Lu<sub>2</sub>YLaO<sub>6</sub> in Pm, -2% [100] uniaxial strain by PBEsol (remark: doubtful) => reciprocal of the direction-averaged inverse hole effective mass 1.118 m_0
rock-salt ScSe in Fm-3m, +2.4% uniaxial strain along [111], other dimensions held by WC => mean density of states in a window of roughly ±0.2 eV centred on E<sub>F</sub> 0.661 states/eV per atom, average Fermi velocity 6.050 10⁵ m/s, energy difference ΔE with respect to the unstrained lattice 4.524 meV per atom, axial stress under uniaxial loading (tensile positive) 2.767 GPa
NiRu in R-3m, +2% isotropic strain within the (0001) plane by PBE => lattice parameter a 2.672 Å, c-axis lattice parameter 12.47 Å, ρ 10.32 g/cm³, mean nearest-neighbour distance 2.588 Å, minimum first-shell coordination distance d<sub>min</sub> of Ru 2.588 Å, largest Ru–ligand distance in the first coordination shell 2.672 Å
ZnMgO<sub>2</sub> in Cm, +0.75% [100] uniaxial strain by PBE0@PBE => calculated min. direct gap 4.314 eV; vs expt.: ZnMgO2 (alloy, P63mc): band gap = 4.5 eV (film)
NiPd<sub>2</sub>PtSi<sub>4</sub> in Pm by PET-OMat-S (machine-learned potential) => E<sub>f</sub> -0.53 eV per atom
CdNi<sub>4</sub>Ge in P-6m2 by WC => volume per atom 12.5 Å³/atom
Cu2InGaSe4 in I-4, +2% biaxial strain in the (001) plane by LDA => volume per atom 23.0 Å³/atom
VN in P6<sub>3</sub>/mmc, -0.5% isotropic strain within the (0001) plane by PBE => calculated energy gap 0.00 eV; vs expt.: unstrained VN (NaCl type, Fm-3m): band gap = 0 eV (a metal, no gap)